First-principles data

With PET-OMat-S (machine-learned potential), we obtain for α-Si3N4 (P31c) ((0001) in-plane biaxial strain of +1.5%, no out-of-plane cell relaxation) an energy relative to the unstrained cell of 7.487 meV/atom and a mean in-plane stress, positive in tension of 7.519 GPa.

With PBE, we obtain for AuBr (I41/amd) (at 2 GPa) a hole mass (harmonic mean over directions) of 0.431 m_e.

Calculations on Li2W2O7 (P-1) ((001) in-plane biaxial strain of +2%, no out-of-plane cell relaxation) with optB88-vdW yield a calculated smallest direct gap of 3.648 eV. When unstrained Li2W2O7 (P-1) is measured, the optical gap is 4.03 eV (powder, absorption onset in UV-Vis diffuse reflectance).

Calculations on ZrTi3Si3Ge (Pm) (biaxially strained by -3% in the (001) plane) with PBEsol yield a volume of 15 Å³ per atom.

Calculations on HfNbTi2O8 (Pmmm) (at 8 GPa) with r²SCAN yield a longest distance from Hf to its first shell of neighbours of 2.046 Å and a change in volume of -3.114 %.

Calculations on CoCuSbP (P3m1) with PBE yield a volume of 16 Å³ per atom.

Calculations on LaAl2 (Fd-3m) (at the lattice parameters of CaAl2) with PBEsol yield a lowest optical phonon at the zone centre (negative if imaginary) of 111.8 cm⁻¹.

With PBEsol, we obtain for cubic InN (pressurized to 3 GPa) a volume of 15 Å³ per atom. Measurements on InN (P63mc) at ambient pressure find a volume of 15.39 Å³/atom (diffraction).